compound & space group & case & expt. & method & result \\
\hline
tetragonal In$_{6}$PAs$_{3}$Sb$_{2}$ & P$\bar{4}$m2 & - & - & DFT-r2SCAN & lattice constant a 4.403 Å; lattice constant c 18.67 Å \\
KP2BiSe6 & P21 & Sn substituting for Bi, 1 in 4 & - & DFT-HSE06 & lattice constant a 7.039 Å; lattice constant b 7.772 Å; lattice constant c 10.62 Å; mean distance from the doped site to its 9 nearest neighbours 3.215 Å; change in volume per atom -0.485 % \\
monoclinic VP$_{2}$O$_{7}$ & P2$_{1}$ & - & a = 4.772, b = 7.871, c = 6.862 Å (powder, diffraction, on the paper's own axes) & DFT-r2SCAN & lattice constant a 4.802 Å; lattice constant b 7.906 Å; lattice constant c 6.888 Å \\
NbCrN & P4/nmm & V substituting for Nb, 12.5% V & - & DFT-r2SCAN & lattice constant a 2.990 Å; lattice constant c 7.333 Å; mean distance from the doped site to its 5 nearest neighbours 2.132 Å; change in volume per atom -1.590 % \\
ferroelectric LiNbO3 & R3c & Si substituting for Li, 1 in 8 & - & DFT-r2SCAN & lattice constant a 5.116 Å; lattice constant c 13.92 Å; mean distance from the doped site to its 6 nearest neighbours 1.813 Å; change in volume per atom -0.598 % \\
antiperovskite Ba$_{3}$SnO & Pm$\bar{3}$m & Br$_\text{O}$, 1-in-8 replacement & - & DFT-r2SCAN & lattice constant a 5.550 Å; mean distance from the doped site to its 6 nearest neighbours 3.069 Å; change in volume per atom 4.644 % \\
monoclinic H$_{6}$AlO$_{4}$I & C2/c & Hg$_\text{Al}$, 1-in-4 replacement & - & DFT-HSE06 & lattice constant a 9.674 Å; lattice constant b 14.51 Å; lattice constant c 5.484 Å; mean distance from the doped site to its 6 nearest neighbours 2.260 Å; change in volume per atom 6.450 % \\
HfSn2GeO8 & Cmmm & - & - & DFT-HSE06 & lattice constant a 6.616 Å; lattice constant b 6.643 Å; lattice constant c 6.253 Å; density 7.450 g/cm³; mean distance to the nearest neighbour 1.973 Å; shortest distance between two atoms 1.910 Å \\
tetragonal Pt$_{9}$CuIn$_{2}$ & P4/mmm & - & - & DFT-r2SCAN & lattice constant a 3.970 Å; lattice constant c 11.91 Å \\
Fe7Ir & P4/mmm & Ag substituting for Ir, 1 in 4 & - & DFT-r2SCAN & lattice constant a 4.108 Å; lattice constant c 5.821 Å; mean distance from the doped site to its 8 nearest neighbours 2.580 Å; change in volume per atom 0.601 % \\
Cu2CdSiS2Se2 & C2 & Sb substituting for Cd, 1 in 4 & - & DFT-r2SCAN & lattice constant a 11.70 Å; lattice constant b 5.617 Å; lattice constant c 5.710 Å; mean distance from the doped site to its 4 nearest neighbours 2.774 Å; change in volume per atom 0.917 % \\
Ta4ZnC2P & P-6m2 & B substituting for C, 1 in 8 & - & DFT-r2SCAN & lattice constant a 3.221 Å; lattice constant c 12.45 Å; mean distance from the doped site to its 6 nearest neighbours 2.224 Å; change in volume per atom 0.516 % \\